Crystal & Symmetry & Case & Theory & V/N [Å³ per atom] & observed \\
\hline
thoreaulite (O6SnTa2) & - & -1% uniaxial strain along [010] & GGA-PBEsol & 12.9 & unstrained O6SnTa2 (Cc): volume 12.85 Å³/atom (diffraction) \\
Cl6PtRa & R-3m & - & BEEF-vdW & 29.1 & - \\
Pb2SeTe & P4/mmm & - & GGA-PBEsol & 31.1 & - \\
C8H10 & P21/c & at 2 GPa & PET-OMat-S+D3(BJ) (machine-learned potential) & 7.6 & C8H10 (P21/c) at ambient pressure: volume 9.18 Å³/atom (160 K, diffraction) \\